First-principles data

Calculations on tetragonal Ni2CuGa in P4/mmm ([110], [001] shear strain component = +2.25%) with r2SCAN+SOC (remark: doubtful) yield a mean Fermi velocity of 3.949 10⁵ m/s. With r2SCAN+SOC, we obtain for monoclinic Li2AlIrO4 in P2/m (+2% (100) biaxial strain) a volume of 9.2 Å³ per atom. With DFT-r2SCAN, we obtain for cubic Mn2CoGe in F-43m (-1% (001) biaxial strain) (remark: doubtful: the run may have ended in a false, metastable or unconverged electronic or spin state) a volume of 13.2 Å³ per atom. Calculations on monoclinic ordered CsSnBr1.25Cl1.75 in Pm with DFT-PBEsol yield an energy of formation of -1.43 eV per atom. Calculations on trigonal NiS2 in P-3m1 with rVV10 (remark: without LO-TO splitting) yield a top optical phonon of 327 cm⁻¹. As measured, NiS2 (Pa-3) has a highest zone-centre phonon of 490 cm⁻¹ (Raman). With SCAN, we obtain for Ag2ThBr6 in P-31m (remark: doubtful) a hole mass (harmonic mean over directions) of 1.323 m_e. With TASK, we obtain for Rb3K3Te2F2 in Fmmm a mean electron mass of 0.46 electron masses. Calculations on HgSe in P3221 (-1.5% uniaxial strain along [1-100]) with DFT-r2SCAN yield a calculated smallest direct gap of 1.331 eV. As measured, unstrained HgSe (F-43m) has a band gap of 0.0 eV (zero-gap material). With DFT-HSE06, we obtain for trigonal NiCu3In2 in P-3m1 a volume of 14.7 Å³ per atom. With DFT (LDA), we obtain for In2Ga3AsP4 in Imm2 (remark: doubtful: it includes the strain energy of another functional's geometry) an energy of formation of -0.30 eV per atom. Calculations on rhombohedral CaLuTeSe in R3m with DFT-HSE06 yield a calculated band gap of 0.00 eV. With DFT-PBEsol, we obtain for monoclinic LiMnO2 in C2/m (remark: not the ground state) a net moment of 1.00 μB per atom. With LAK, we obtain for Cs2AgBiBr6 double perovskite a calculated band gap of 1.98 eV. Measurements on it find a band gap of 2.1 eV (cubic double perovskite (elpasolite), powder, diffuse reflectance UV-vis). Calculations on tetragonal YTiHfIr2 in I-4m2 with PET-OMat-S (machine-learned potential) yield a lowest optical phonon at the zone centre (negative if imaginary) of 79.17 cm⁻¹. With DFT-r2SCAN, we obtain for orthorhombic PbSn3SeS3 in Amm2 a mean distance from S to its 6 nearest neighbours of 2.965 Å. Calculations on In2AsSb in P-4m2 with PBE0 (remark: doubtful: the run may have ended in a false, metastable or unconverged electronic or spin state) yield a calculated band gap of 0.00 eV. Experimentally, InAs0.50Sb0.50 (alloy, zinc blende, F-43m) has a band gap of 0.11 eV (film, 5 K, magneto-infrared transmission).